Calculations on Si_Al (site 1 of 2) in defect chalcopyrite CdAl2S4 (dopant: Si, 25%) with GGA-PBEsol yield a computed widest gap in the density of states around EF of 2.143 eV and a computed occupied-unoccupied gap of 0.000 eV. Measurements on undoped CdAl2S4 (I-4) find a band gap of 3.82 eV (single crystal, 295 K, transmittance and reflectance).
Calculations on Ga2Al4AsPSb4 (P3m1, trigonal) with DFT-LDA (remark: doubtful: it includes the strain energy of another functional's geometry) yield a GaAl2PSb2–GaAl2AsSb2 mixing energy (P3m1 endmembers as reference) of -0.588 meV per atom.
Calculations on 4H-BaMnO3 with r2SCANh (remark: not the ground state) yield a largest local magnetic moment (spin contribution) of 2.951 Bohr magnetons. Experimentally, BaMnO3 (P63cm) has an ordered moment of 1.31 μB (for Mn, at 1.7 K, by neutron diffraction, on a powder).
With optB86b-vdW, we obtain for the (11-20) surface of CdZnSSe (R3m) (12.0 Å film) (remark: doubtful: it includes the strain energy of another functional's geometry) a surface energy σ of 0.37 J m-2.
Calculations on LiNbO3 (C2/m) with LAK (remark: doubtful: it includes the strain energy of another functional's geometry) yield an E_form of -2.69 eV atom⁻¹. When LiNbO3 (hexagonal, R3c) is measured, the formation enthalpy is -1365.2 kJ/mol (298 K).
With MACE-MPA-0 (machine-learned potential), we obtain for InGaPSb (11-20) (R3m, rhombohedral) (4.3 Å thick film) a surface energy σ of 0.27 J m-2.
With r2SCAN meta-GGA, we obtain for rock-salt LiCl (Fm-3m, cubic) a cell parameter a of 5.091 angstrom, a density of 2.134 g cm⁻³, an avg. NN distance rNN of 2.546 angstrom and a minimum interatomic distance of 2.546 angstrom. As measured, it has a = 5.13 Å (rock-salt (B1), 298 K) and a density of 2.07 g/cm³ (rock-salt).
Calculations on MoW3O12 (Im-3m, cubic) with r2SCAN meta-GGA yield a bulk elastic modulus of 250 GPa.
With PBE0@PBE, we obtain for Na2Sb2TeSe3 (Pm, monoclinic) a computed band gap of 1.78 eV.
Calculations on CsCl-type MgY with SevenNet-0 (machine-learned potential) yield an E_form of -0.11 eV atom⁻¹. Measurements on it find a formation enthalpy of -25.2 kJ/mol, or -0.1306 eV/atom (powder).
Calculations on Ti_Mg in C15 MgZn2 (sublattice concentration 1/8) with GGA-PBEsol yield an electronic density of states near the Fermi level (within about 0.4 eV) of 0.332 states/eV per atom.
With GGA-PBEsol, we obtain for lonsdaleite Ge (10-11) (10.7 Å film with H-terminated surfaces) a centre-to-centre vertical distance between the film's highest and lowest atoms other than hydrogen of 10.51 angstrom and a d_min (non-H atoms only) of 2.435 angstrom.
With PBE+D3(BJ), we obtain for a sheet of Hf2ZrS2Se4 (Cm, monoclinic) (1-layer slab) (remark: doubtful) an average electron effective mass of 0.37 m₀.
With r2SCAN meta-GGA, we obtain for the (010) surface of NbW (Cmmm) (11.4 Å film) an electronic density of states near the Fermi level (within about 0.2 eV) of 0.846 states/eV per atom.
Calculations on ScIn2Y3Al6N12 (P31m, trigonal) with PET-OMAD-S+D3(BJ) (machine-learned potential) yield a maximum zone-centre vibrational frequency of the computational cell of 799.4 cm-1 and an InYAl2N4–ScYAl2N4 mixing energy (P3m1 endmembers as reference) of 3.744 meV per atom.
With GLLB-SC, we obtain for SnPtS4 (P2/m) a computed band gap of 1.10 eV.
With GGA-PBEsol, we obtain for InGaNSb (11-20) (R3m, rhombohedral) (7.8 Å thick film) a surface energy σ of 0.35 J m-2.
Calculations on zinc-blende SiGe (F-43m) with PW91 yield a computed band gap of 0.62 eV. When Si0.5Ge0.5 (alloy, amorphous) is measured, the optical gap is 1.43 eV (film, hydrogenated a-Si,Ge:H, about 50 at.% Ge, magnetron sputtered, Tauc plot).
Calculations on ScAgGe (10-10) (P-62m, hexagonal) (3.9 Å thick film) with r2SCAN meta-GGA (remark: doubtful: it includes the strain energy of another functional's geometry) yield a surface energy σ of 1.44 J m-2.
With GGA-PBE, we obtain for Ge2SiN4 (010) (P21/m, monoclinic) (4.6 Å thick film) an ionization energy of 6.01 eV.
With SevenNet-l3i5 (machine-learned potential), we obtain for rutile HfO2 a volume of 12.7 A^3/atom. When HfO2 (P21/c) is measured, the volume is 11.53 Å³/atom (diffraction).
With PBE+D3(BJ), we obtain for neutral O_i in 2H-WS2 (+2% biaxial (0001) strain, 24-atom supercell, W-rich conditions) an E_f of 0.05 eV.
Calculations on Ga2NAs (11-20) (P3m1, trigonal) (3.6 Å thick film) with GGA-PBEsol yield an ionization energy of 5.32 eV.
Calculations on LaLuO3 (11-20) (P3m1, trigonal) (3.8 Å thick film) with GGA-PBEsol (remark: doubtful: it includes the strain energy of another functional's geometry) yield a surface energy σ of 1.00 J m-2.